Within PBE0@PBE, an isolated sheet of indium tribromide is found to have a calculated smallest direct gap of 4.998 eV.

Within DFT-LDA, 6H-zinc(II) sulfide (initial structure: P63mc, variant 2) (remark: doubtful: it includes the strain energy of another functional's geometry) is found to have a ΔE relative to P63mc (form 1) of -0.12 meV atom⁻¹.

Within DFT (PBEsol), ordered Cd0.25Zn0.75Se0.5Te0.5 (space group Pm, no. 6) is found to have a reciprocal of the direction-averaged inverse hole effective mass of 0.168 m_0.

NbSi2Y (space group Pmn2_1, no. 31) was studied in DFT (PBE), where its mass per unit volume equals 5.433 g/cm3, its ⟨dNN⟩ equals 2.593 Å, its lattice parameter a equals 3.768 Å, its lattice constant b equals 7.231 Å, its c-axis length equals 5.338 Å and its average distance from the Y site to its 7 nearest neighbors equals 2.933 Å.

Within DFT (r2SCAN), GeSiW (space group P3_212, no. 153) (uniaxial strain ∥ [0001]: +1.5%) is found to have a lowest q = 0 optical phonon frequency ν_opt (minus sign if imaginary) of 127.3 1/cm.

ordered PbZr0.5Ti0.5O3 (space group Pmm2, no. 25) (uniaxial strain ∥ [001]: -1%) was studied in DFT-LDA (remark: doubtful), where its reciprocal of the direction-averaged inverse hole effective mass equals 0.531 m_0.

Ti2AlN3 (space group P63mc) was studied in MACE-MPA-0 (machine-learned potential) (remark: without LO-TO splitting), where its maximum zone-center phonon frequency (no LO-TO splitting) equals 572 1/cm.

GaAlN2 (space group P-6m2) was studied in rSCAN, where its reciprocal of the direction-averaged inverse hole effective mass equals 0.473 m_0.

Within DFT (PBEsol), B4CoFe2Ni (space group Pm, no. 6) (+3.6% shear, axes [100] and [010]) is found to have an electronic density of states near the Fermi level (within about 0.2 eV) of 0.527 states/eV per atom, a spin polarization ratio near the Fermi energy of -59.36 %, a maximum spin magnetic moment on a single atom of 0.710 μ_B, a ΔE vs. the undeformed cell of 6.406 meV atom⁻¹ and a shear component of the stress tensor of 7.408 GPa.

B1 zirconium(IV) carbide was studied in SCAN, where its electronic density of states near the Fermi level (within about 0.2 eV) equals 0.132 states/eV per atom.

HgCl (space group I4/mmm) was studied in r²SCAN+rVV10, where its atomic volume equals 26.9 Å^3/atom. When HgCl (I4/mmm) is measured, the volume is 27.35 Å³/atom (diffraction).

ordered CsGeBr1.5I1.5 (space group Pmmm, no. 47) was studied in DFT-LDA, where its atomic volume equals 34.8 Å^3/atom.